We ran DFT-LDA on a sheet of WSeTe (+2.25% uniaxial strain along a shortest lattice vector) and found that its energy relative to the unstrained cell is 5.391 meV/atom and its uniaxial stress, positive in tension is 2.342 N/m.
We ran rVV10 on ReSSe [P-6m2, No. 187] and found that its density of states within about 0.2 eV of the Fermi level is 0.815 states/eV per atom.
When Ge3S2Se [P-3m1] is calculated with DFT-LDA, the volume is 19.4 Å³/atom.
Experiment gives NaCl (Fm-3m) an electronic permittivity of 2.34 and a refractive index of 1.54 (approximate). When B2 NaCl [Pm-3m] is calculated with GGA-PBE, the mean electronic relative permittivity is 2.705, the long-wavelength refractive index (mean over directions) is 1.645 and the birefringence (extraordinary less ordinary index) is 0.000.
We ran GGA-PBE on CaMnSi [P4/nmm, No. 129] and found that its net magnetic moment is 0.61 μB/atom.
We ran PET-MAD-S 1.6 (machine-learned potential) on InSi2PO8 [I-4m2, No. 119] and found that its lowest optical phonon at the zone centre (negative if imaginary) is -382.6 cm⁻¹.
We ran r²SCAN on In2Ga3P4As [Imm2, No. 44] ((010) in-plane biaxial strain of +1.6%) and found that its hole mass (harmonic mean over directions) is 0.157 m_e.
When ordered Ge0.5Si0.5O2 [Cmmm, No. 65] (lattice parameters set to SnSiO4 values) is calculated with r²SCAN, the lowest optical phonon at the zone centre (negative if imaginary) is 167.1 cm⁻¹.
We ran GGA-PBE on NiTi [P21/m] (-3% biaxial strain in the (010) plane) and found that its lowest optical phonon at the zone centre (negative if imaginary) is 155.1 cm⁻¹.
When WTiSi2 [Pmc21, No. 26] is calculated with DFT-LDA, the density of states within about 0.2 eV of the Fermi level is 0.721 states/eV per atom.
When SnSSe [Cc, No. 9] is calculated with MS2 (remark: doubtful: it includes the strain energy of another functional's geometry), the energy relative to the I212121 order is 0.043 meV/atom.
When CoAgCu3 [Imm2, No. 44] (uniaxially strained by -0.5% along [010]) is calculated with GGA-PBE, the density of states within about 0.2 eV of the Fermi level is 0.903 states/eV per atom, the spin polarisation near the Fermi level is -64.86 %, the largest spin moment on one atom is 1.618 μB, the energy relative to the unstrained cell is 0.045 meV/atom and the uniaxial stress, positive in tension is -0.170 GPa.
When hcp Ni is calculated with MEAM (force field) (remark: without LO-TO splitting), the highest zone-center phonon frequency is 309 cm-1.
When YIn4N5 [I4/m, No. 87] is calculated with GGA-PBEsol, the hole mass (harmonic mean over directions) is 0.555 m_e.
We ran DFT-LDA on InGaSSe [P-6m2, No. 187] (-3% strain along the [0001] axis, no transverse cell relaxation) and found that its computed smallest direct gap is 0.428 eV.
Experiment gives unstrained Ta2O5 (Pmmm) a volume of 12.73 Å³/atom (diffraction). We ran PET-OMat-S (machine-learned potential) on Ta2O5 [Pmm2, No. 25] (uniaxially strained by +0.5% along [001]) and found that its volume is 12.8 Å³/atom.
When Hf3Nb2O10 [I4/mmm, No. 139] is calculated with MACE-MPA-0 (machine-learned potential), the bulk modulus is 270 GPa.
Experimentally, unstrained LaCuOSe (ZrCuSiAs type, P4/nmm) has a band gap of 2.8 eV. We ran PBE+D3 on LaCuOSe [P4/nmm, No. 129] (lattice parameters set to LaCuOTe values) and found that its computed band gap is 0.90 eV.
We ran GGA-PBEsol on a sheet of In2SeS (+2.4% biaxial strain in its plane) and found that its energy relative to the unstrained cell is 7.338 meV/atom and its mean in-plane stress, positive in tension is 1.660 N/m.
Experimentally, unstrained SiC (F-43m) has a volume of 10.35 Å³/atom (diffraction). When 3C-SiC [F-43m, No. 216] (uniaxially strained by +1.5% along [110]) is calculated with PET-MAD-S 1.6+D3(BJ) (machine-learned potential), the volume is 10.3 Å³/atom.
When half-Heusler YPtBi (uniaxially strained by +2% along [111]) is calculated with optB88-vdW (remark: without LO-TO splitting), the highest zone-center phonon frequency is 153 cm-1.
We ran GGA-PBE on Pb3SiSe [P3m1, No. 156] and found that its bulk modulus is 20 GPa.
In the lab, VO2 (P21/c) shows a formation enthalpy of -715.5 kJ/mol (298 K). We ran GGA-PBE on VO2 [I4/m] and found that its formation energy is -2.47 eV/atom.
When IrWO5 [Amm2, No. 38] is calculated with PET-OMat-S (machine-learned potential), the bulk modulus is 192 GPa.
When Sc2SeTe2 [P-6m2, No. 187] ((0001) in-plane biaxial strain of +2%) is calculated with GGA-PBE (remark: doubtful), the density of states within about 0.2 eV of the Fermi level is 0.057 states/eV per atom.
We ran GW (G0W0 from PBE) on TiSnS4 [P-3m1, No. 164] ((0001) in-plane biaxial strain of +0.8%) and found that its computed smallest direct gap is 1.521 eV.
We ran MACE-MPA-0 (machine-learned potential) on Ag4PdNiSn2 [P-4m2] (remark: doubtful: it relaxed to a cell whose proportions differ from the given one's by over 8%) and found that its volume is 17.9 Å³/atom.
We ran GGA-PBE on GeSbCl [P3m1, No. 156] (remark: without LO-TO splitting) and found that its highest zone-center phonon frequency is 199 cm-1.
When BaCoSnSe4 [I-4, No. 82] is calculated with SevenNet-0 (machine-learned potential), the lowest optical phonon at the zone centre (negative if imaginary) is -35.82 cm⁻¹.
When Ti2Nb2CN3 [Pmmm] (-1% biaxial strain in the (100) plane) is calculated with RPBE, the computed band gap is 0.00 eV.
We ran PBE+U on Gd2Fe5Si8 [P-3m1, No. 164] and found that its largest spin moment on one atom is 6.910 μB.
We ran SevenNet-0 (machine-learned potential) on Sr2TiRuO6 [P4/mmm, No. 123] and found that its formation energy is -2.49 eV/atom.